Simulation summary

- Co3Ni4Cu (P4mm), -1% uniaxial strain along [100]: GGA-PBE unit cell dimension c 14.31 Å, mass density 8.993 g/cc, average distance from each atom to its closest neighbor 2.460 Å, minimum distance from Co to its nearest neighbors 2.445 Å, longest Co–X distance (X = first-shell neighbor) 2.573 Å, mean lateral strain ε_lat 0.285 %
- EuCd2Sb2 (P-3m1), at 6 GPa: r²SCAN total magnetic moment per atom 1.4 μB per atom [experiment: EuCd2Sb2 (trigonal, P-3m1) at ambient pressure: saturation moment per atom 1.4 μB (single crystal, in a saturating field, 2 K, isothermal magnetisation)]
- ZnIn2O4 (Pnma), at 6 GPa: GGA-PBEsol longest O–X distance (X = first-shell neighbor) 2.222 Å, (V − V_0)/V_0 -5.024 %
- Hf3NiSi4 (Pm): MACE-MPA-0 (machine-learned potential) incompressibility 145 GPa
- NaMgVO4 (Cmcm): SCAN theoretical smallest direct gap 4.011 eV
- IrRhAl2 (P4/mmm): GGA-PBEsol (remark: without LO-TO splitting) ω_max(Γ) 346 1/cm
- Nb2TiC3 (Immm, No. 71): MACE-MPA-0 (machine-learned potential) cell volume per atom 11 Å³ per atom
- PbCaRu2O6 (I-42m): r²SCAN average DOS within approximately ±0.2 eV of the Fermi level 0.319 states/eV per atom, DOS spin polarization near E_F -82.60 %, largest local magnetic moment (spin contribution) 1.418 Bohr magnetons
- ordered CsPbCl1.5I1.5 (P-4m2, No. 115): GGA-PBEsol directionally averaged hole effective mass (harmonic mean) 0.356 m₀
- ordered Cd0.25Zn0.75S0.25Se0.75 (R3m, No. 160): r²SCAN length of lattice vector a 8.070 Å, unit cell dimension c 9.922 Å, mass density 5.141 g/cc, average distance from each atom to its closest neighbor 2.421 Å, minimum distance from Zn to its nearest neighbors 2.366 Å, longest Zn–X distance (X = first-shell neighbor) 2.465 Å
- CuBiTe2 (R-3m, No. 166): r²SCAN ΔH_f -0.1 eV/atom [experiment: CuBiTe2 (phase not stated): formation enthalpy -61.3 kJ/mol (298 K, EMF)]
- Ta2PbSiGe4 (P-42m, No. 111), (001) plane strained biaxially by +2%: PET-MAD-S 1.6 (machine-learned potential) strain energy E_s 2.437 meV atom⁻¹, avg. in-plane stress (+ = tension) 0.639 GPa